Computed values

Crystal  Space group  Case  Theory  Remark  Result  experiment
trigonal HfZrNbN$_{3}$  P3m1  -  optB88-vdW  -  density of states within about 0.2 eV of the Fermi level 0.373 states/eV per atom  -
RuCo2NiSi4  R-3m  -2.4% uniaxial strain along [11-20]  GGA-PBEsol  -  density of states within about 0.2 eV of the Fermi level 0.389 states/eV per atom  -
monoclinic ZrTi$_{2}$PdSi$_{4}$  Pm  uniaxially strained by +1.5% along [010]  GGA-PBEsol  doubtful: the average over energy may be far from the value at the Fermi level itself, and can even change the other way  density of states within about 0.2 eV of the Fermi level 0.617 states/eV per atom  -
hexagonal GdYTe$_{2}$  P$\bar{6}$m2  -  GGA-PBEsol  doubtful  density of states within about 0.2 eV of the Fermi level 1.045 states/eV per atom; spin polarisation near the Fermi level -34.51 %  -
orthorhombic Sn$_{2}$PbSi$_{5}$  Cmm2  lattice parameters set to Sn$_{2}$GeSi$_{5}$ values  LDA  -  density of states within about 0.2 eV of the Fermi level 0.059 states/eV per atom  -
layered perovskite Sr2MoO4  I4/mmm  -  GGA-PBE  -  density of states within about 0.2 eV of the Fermi level 0.353 states/eV per atom  -
orthorhombic Hf$_{2}$NbTi$_{2}$C$_{5}$  Imm2  +1% equibiaxial strain in (001)  r²SCAN  -  density of states within about 0.2 eV of the Fermi level 0.197 states/eV per atom; energy relative to the unstrained cell 4.174 meV/atom; mean in-plane stress, positive in tension 5.859 GPa  -
orthorhombic Mn$_{4}$InAlB$_{4}$  Cmmm  [001]–[100] shear strain: +2.25%  GGA-PBEsol  -  density of states within about 0.2 eV of the Fermi level 0.690 states/eV per atom; spin polarisation near the Fermi level 13.70 %; largest spin moment on one atom 0.274 μB; energy relative to the unstrained cell 2.485 meV/atom; shear stress 3.700 GPa  -
orthorhombic Nb$_{3}$TaCN$_{3}$  Pmm2  -  PBE+SOC  -  density of states within about 0.2 eV of the Fermi level 0.481 states/eV per atom  -
tetragonal Hf$_{2}$Si$_{2}$PI  P4mm  -  optB86b-vdW  doubtful  density of states within about 0.2 eV of the Fermi level 0.171 states/eV per atom  -
AuGaTe2  R-3m  at 4 GPa  r²SCAN  -  density of states within about 0.2 eV of the Fermi level 0.454 states/eV per atom; mean Fermi velocity 8.801 10⁵ m/s  -
trigonal SnGeCO  P3m1  -  GGA-PBEsol  doubtful  density of states within about 0.2 eV of the Fermi level 0.067 states/eV per atom  -
hexagonal ReSSe  P$\bar{6}$m2  -  r2SCAN+rVV10  -  density of states within about 0.2 eV of the Fermi level 0.835 states/eV per atom  -
cubic Pt$_{3}$Fe  Pm$\bar{3}$m  lattice parameters set to Co$_{3}$Fe values  r²SCAN  -  density of states within about 0.2 eV of the Fermi level 0.851 states/eV per atom; mean Fermi velocity 4.429 10⁵ m/s; spin polarisation near the Fermi level -36.04 %; largest spin moment on one atom 2.984 μB  unstrained Pt3Fe (Cu3Au type, Pm-3m): ordered moment = 3.3 μB (for Fe, atomically ordered, neutron diffraction)
Na2PbSnO4  P-6m2  -  GGA-PBEsol  -  density of states within about 0.2 eV of the Fermi level 0.089 states/eV per atom  -
NiAgCu4  Pm  -  GGA-PBEsol  -  density of states within about 0.2 eV of the Fermi level 0.388 states/eV per atom  -
rock-salt TiN  -  biaxially strained by +2% in the (110) plane, cell otherwise fixed  GGA-PBE  -  density of states within about 0.2 eV of the Fermi level 0.453 states/eV per atom; mean Fermi velocity 6.646 10⁵ m/s; energy relative to the unstrained cell 15.20 meV/atom; mean in-plane stress, positive in tension 11.96 GPa  -
tetragonal PbCaVO$_{4}$  I4mm  -  PBE+U  -  density of states within about 0.2 eV of the Fermi level 0.173 states/eV per atom; spin polarisation near the Fermi level 92.66 %; largest spin moment on one atom 1.152 μB  -
tetragonal BaAl$_{4}$  I4/mmm  2 GPa  r²SCAN  -  density of states within about 0.2 eV of the Fermi level 0.245 states/eV per atom; melting point 1465 K  BaAl4 (I4/mmm) at ambient pressure: melting point = 1370 K
orthorhombic Sn$_{2}$SiGe$_{3}$  Imm2  +1% equibiaxial strain in (001)  GGA-PBEsol  -  density of states within about 0.2 eV of the Fermi level 0.064 states/eV per atom; energy relative to the unstrained cell 1.465 meV/atom; mean in-plane stress, positive in tension 0.963 GPa  -
MoReS$_{4}$  -  2D sheet, in-plane strain: +2.4%, biaxial  GGA-PBE  -  density of states within about 0.2 eV of the Fermi level 0.558 states/eV per atom; energy relative to the unstrained cell 7.381 meV/atom; mean in-plane stress, positive in tension 1.423 N/m  -
orthorhombic PtPdSi$_{2}$  Pmn2$_{1}$  uniaxially strained by +1.2% along [100]  GGA-PBEsol  -  density of states within about 0.2 eV of the Fermi level 0.226 states/eV per atom; energy relative to the unstrained cell 0.788 meV/atom; uniaxial stress, positive in tension 1.395 GPa  -
rutile-type WO$_{2}$  -  -  GGA-PBEsol  -  density of states within about 0.2 eV of the Fermi level 0.251 states/eV per atom; shear modulus (Hill average) 158.8 GPa; Young's modulus (Hill average) 407.6 GPa; elastic constant C11 458.1 GPa; elastic constant C12 348.8 GPa; elastic constant C13 167.5 GPa  -
cubic PdGeAs  F$\bar{4}$3m  -  LDA (VWN)  -  density of states within about 0.2 eV of the Fermi level 0.533 states/eV per atom; mean Fermi velocity 7.280 10⁵ m/s  -
Ta4N5  I4/m  +2% biaxial strain in the (110) plane  GGA-PBE  -  density of states within about 0.2 eV of the Fermi level 0.177 states/eV per atom  -
orthorhombic TiSi$_{2}$  Immm  -  PBE+SOC  -  density of states within about 0.2 eV of the Fermi level 0.457 states/eV per atom; mean Fermi velocity 5.970 10⁵ m/s  -
orthorhombic AuAgSn$_{8}$  C222  biaxially strained by +1.5% in the (001) plane, cell otherwise fixed  GGA-PBEsol  doubtful  density of states within about 0.2 eV of the Fermi level 0.487 states/eV per atom; energy relative to the unstrained cell 4.655 meV/atom  -
Heusler MnFe$_{2}$Al  -  lattice parameters set to VFe$_{2}$Al values  GGA-PBEsol  doubtful  density of states within about 0.2 eV of the Fermi level 0.456 states/eV per atom; spin polarisation near the Fermi level 82.24 %  -
orthorhombic Fe$_{2}$CoPt$_{3}$Ni$_{2}$  Pmm2  -  GGA-PBE  -  density of states within about 0.2 eV of the Fermi level 0.661 states/eV per atom; spin polarisation near the Fermi level -49.54 %; largest spin moment on one atom 3.057 μB  -
B1 AgF  -  biaxially strained by +1% in the (110) plane, cell otherwise fixed  LDA  doubtful  density of states within about 0.2 eV of the Fermi level 0.264 states/eV per atom  -
InB2N2Sb  P3m1  -  rev-vdW-DF2  -  density of states within about 0.2 eV of the Fermi level 0.129 states/eV per atom  -
tetragonal La$_{6}$AlPb  P4/mmm  -  r²SCAN  -  density of states within about 0.2 eV of the Fermi level 1.307 states/eV per atom  -